First-principles data

CdZnTe2 (space group R3m), -1.2% biaxial strain in the (0001) plane | PBE+D3 | volume: 31 Å³/atom
θ-TaN (space group P-6m2, #187) | DFT (PBE) | volume: 11 Å³/atom; vs experiment: volume = 10.78 Å³/atom (diffraction)
hexagonal FePtNi₂ (space group P-6m2, #187) | EAM (force field) | volume: 12 Å³/atom
rhombohedral ordered Mg₀.₂Zn₀.₈O (space group R3m, #160), biaxial ε∥ = +2%, (10-10) plane | DFT (PBEsol) | volume: 12 Å³/atom
rhombohedral Fe₅NiO₈ (space group R-3m, #166), biaxial ε∥ = -0.5%, (0001) plane | DFT (PBE) (remark: not the ground state) | volume: 11 Å³/atom
orthorhombic Ba₃ZrTi₂O₉ (space group Amm2, #38) | PET-OMAD-S (machine-learned potential) | volume: 13 Å³/atom
tetragonal ordered Hf₀.₇₅Ti₀.₂₅O₂ (space group P4/mmm, #123) | r2SCAN meta-GGA | volume: 10 Å³/atom
Hf3VCN3 (space group I4mm), +1% biaxial strain in the (001) plane | PET-OMat-S (machine-learned potential) | volume: 12 Å³/atom
rhombohedral AgCu₂Sn (space group R-3m, #166), at a pressure of 4.5 GPa | DFT-LDA | volume: 15 Å³/atom
trigonal CdHgSTe (space group P3m1, #156) | DFT (PBEsol) | volume: 29 Å³/atom
WTiO4 (space group Cmmm), +1% uniaxial strain along [010] | PET-MAD-S 1.6 (machine-learned potential) | volume: 11 Å³/atom
GaBP2 (space group R3m) | PET-OMAD-S (machine-learned potential) | volume: 16 Å³/atom
hexagonal Si₃As₃N (space group P6₃/m, #176), biaxial ε∥ = -1.5%, (0001) plane | DFT (PBEsol) | volume: 20 Å³/atom
trigonal ordered Ga₀.₈₇₅Al₀.₁₂₅P (space group P3m1, #156) | GFN1-xTB (tight binding) | volume: 22 Å³/atom
tetragonal ordered Cs₀.₅K₀.₅Au (space group P4/mmm, #123) | PET-OMat-S (machine-learned potential) | volume: 37 Å³/atom
hcp Cu | MACE-MPA-0 (machine-learned potential) | volume: 12 Å³/atom; vs experiment: Cu (Fm-3m): volume = 11.81 Å³/atom (diffraction)
orthorhombic BaSrHfTiO₆ (space group Pmmm, #47) | DFT (PBEsol) | volume: 13 Å³/atom
zinc-blende AlP (space group F-43m, #216) | r2SCAN meta-GGA | volume: 21 Å³/atom
orthorhombic AuIn₄ (space group Ccce, #68), biaxial ε∥ = +2%, (010) plane | r2SCAN meta-GGA | volume: 25 Å³/atom
monoclinic CoAu₂Cu₃ (space group P2/m, #10), biaxial ε∥ = -0.5%, (001) plane | DFT (PBE) | volume: 14 Å³/atom
CdZn5O6 (space group P3m1), +0.5% biaxial strain in the (0001) plane | MACE-MPA-0 (machine-learned potential) | volume: 13 Å³/atom
trigonal ordered Hg₀.₅Zn₀.₅Se (space group P3m1, #156), biaxial ε∥ = -0.8%, (10-10) plane | DFT (PBE) | volume: 27 Å³/atom
orthorhombic VMo₂Si₆ (space group Fmmm, #69), biaxial ε∥ = +3%, (100) plane | DFT (PBE) | volume: 14 Å³/atom
tetragonal CdMnTe₂ (space group I-42d, #122) | SevenNet-0 (machine-learned potential) | volume: 34 Å³/atom
CoPtAl6 (space group P-6m2) | DFT (PBEsol) | volume: 15 Å³/atom
luberoite (Pt₅Se₄) | PET-OMat-S (machine-learned potential) | volume: 19 Å³/atom; vs experiment: volume = 18.35 Å³/atom (diffraction)
monoclinic Li₂MnFeO₄ (space group P2, #3) | PET-OMat-S (machine-learned potential) | volume: 9 Å³/atom
monoclinic ordered Mg₀.₄Zn₀.₆O (space group Cm, #8) | DFT (PBEsol) | volume: 12 Å³/atom
trigonal Hf₂Zr₃TiN₆ (space group P3m1, #156), biaxial ε∥ = -3.6%, (0001) plane | PET-OMAD-S (machine-learned potential) | volume: 11 Å³/atom
cubic ordered InAs₀.₇₅P₀.₂₅ (space group P-43m, #215) | PET-MAD-S 1.6 (machine-learned potential) | volume: 28 Å³/atom
MnZnO2 (space group Pmc21), -2% biaxial strain in the (001) plane | rigid-ion Morse (force field) | volume: 13 Å³/atom
monoclinic Pb₂ZrGeN₄ (space group Cm, #8), biaxial ε∥ = -2%, (100) plane | DFT (PBEsol) | volume: 16 Å³/atom